Computed values

compound, symmetry, measured, functional, volume [Å³ per atom]
cubic perovskite PbTiO3, -, "PbTiO3 (P4mm): volume 12.62 Å³/atom (298 K, diffraction)", optB86b-vdW, 12.2
CaC2-II, C2/c, CaC2 (P-1): volume 16.32 Å³/atom (diffraction), PBEsol, 15.6